DFT results

* BN (space group P-6m2), at 3 GPa: PBE0 calculated band gap Eg 6.40 eV; vs expt.: BN (P-6m2) at ambient pressure: optical gap 6.04 eV (deep-UV cryogenic micro-photoluminescence of the exciton)
* scandium(III) nitride (ScN) (space group P63mc), at the lattice parameters of GaN: DFT-PBEsol calculated band gap Eg 2.69 eV; vs expt.: unstrained ScN (Fm-3m): band gap 0.9 eV